compound; symmetry; case; theory; result; experimental value
Ta3W; Immm; (114) surface; r²SCAN; specific surface energy 3.14 J/m2; -
Y3Zr2N4; P-3m1; -; r2SCAN+rVV10; average volume per atom 15.1 Å³ per atom; -
PtAg2S; Cmcm; (110)-oriented surface; RPBE; electron work function 3.97 eV; -
SrNi3; R-3m; -; PBEsol; "maximum local magnetic moment 0.39 Bohr magnetons; saturation magnetisation μ_0M_s 0.15 T; absolute spin polarisation at the Fermi level 43 %; ferromagnetic stabilization energy relative to the lowest competing magnetic order 8 meV per magnetic atom"; -
GdRh3B; Pm-3m; -; r2SCAN+rVV10; "maximum local magnetic moment 7.05 Bohr magnetons; saturation magnetisation μ_0M_s 1.02 T; absolute spin polarisation at the Fermi level 11 %; ferromagnetic stabilization energy relative to the lowest competing magnetic order 15 meV per magnetic atom"; saturation moment per atom 1.384 μB (cubic perovskite, powder, in a saturating field, SQUID magnetometry)
geikielite (magnesium titanate); -; (10-14)-oriented surface; r2SCAN+rVV10; specific surface energy 1.35 J/m2; -
BaPt2Al5; Immm; (100)-oriented surface; r²SCAN; specific surface energy 1.28 J/m2; -
Ni3Ge; P63/mmc; -; r²SCAN; average volume per atom 11.0 Å³ per atom; -